formula	space group	functional	bulk modulus [GPa]	measured
CuBO3	Pmma	r²SCAN+U+rVV10	95	-
Ca3Fe2Pd2As4	C2/m, monoclinic	r2SCAN	80	-
MgV2S3	R-3c, rhombohedral	r2SCAN	92	-
LuTcN3	Pnma	r2SCAN	259	-
Ba2MgC6O6N6	R-3	r2SCAN	72	-
Hf2ZrNi9	P-3m1, trigonal	PBEsol	199	-
Nb2WO5I6	C2	r²SCAN+D4	21	-
ThFeCH	P42/mmc, tetragonal	r2SCAN	146	-
LiGeSe	P-3m1, trigonal	r²SCAN+rVV10	38	-
Co2O3	I-4m2	r²SCAN+U+rVV10	75	-
Mn2FeAlO6	R3, rhombohedral	r²SCAN+U	205	-
FeAuF5	C2/c, monoclinic	r²SCAN+rVV10	32	-
LaAl2	Imma, orthorhombic	r2SCAN	64	LaAl2 (Fd-3m): bulk modulus 69 GPa
Ca(VO)2(PO4)2	Fdd2, orthorhombic	r²SCAN+U	124	-
KNiO2	I-42d	r2SCAN	64	-
Nb2O3I4	C2/c, monoclinic	r²SCAN+D4	19	-
FeV3S4Cl4	Cc, monoclinic	r²SCAN+rVV10	33	-
P2O5	Pnma, orthorhombic	r²SCAN+rVV10	47	P2O5 (amorphous): bulk modulus 24.8 GPa (293 K)
Sc2RhIr11Sn2B2	Cm	r2SCAN	268	-
Th4Zr3MoSb4	C2/m, monoclinic	r2SCAN	104	-
Ga2Ti7O6	C2/m	r2SCAN	179	-
FeAu2	I4/mmm	r2SCAN	148	-
LuFe	Cmcm, orthorhombic	r2SCAN	67	-
CoAl3O6	R3	r2SCAN	259	-
Co2B6O9F3(NO3)	R-3, rhombohedral	r²SCAN+U+rVV10	88	-
RbTlS3	P21, monoclinic	r²SCAN+rVV10	17	-
Mn5FeIr2	P4/mmm, tetragonal	r2SCAN	155	-
lautite (CuAsS)	-	r2SCAN	76	-
ThC	R3m	r2SCAN	138	ThC (Fm-3m): bulk modulus 147 GPa (for a composition of about ThC₀.₉₅, at 300 K, by x-ray diffraction under pressure, on a powder)
Li6Ba6BeB47	P4mm, tetragonal	r2SCAN	141	-
Ni2Mo3O8	P63mc, hexagonal	r2SCAN	194	-
Mn2CoB	C2/m	r2SCAN	135	-